| crystal | space group | system | functional | result | lab value |
|---|---|---|---|---|---|
| SiO2 | C2221 | -1% biaxial strain in the (001) plane | DFT-r2SCAN | lattice constant a 4.894 Å; lattice constant b 8.756 Å; lattice constant c 8.205 Å; density 2.270 g/cm³; mean distance to the nearest neighbour 1.607 Å; shortest distance from O to its first shell of neighbours 1.602 Å | SiO2 (C2221): a = 5.034, b = 8.755, c = 8.212 Å (diffraction, on the paper's own axes); unstrained SiO2 (α-tridymite, C2221): density = 2.26 g/cm³ (natural mineral) |
| rhombohedral ZnSnN2 | R3m, no. 160 | - | DFT (LDA) | lattice constant a 3.355 Å; lattice constant c 16.21 Å; density 6.686 g/cm³; mean distance to the nearest neighbour 2.021 Å | - |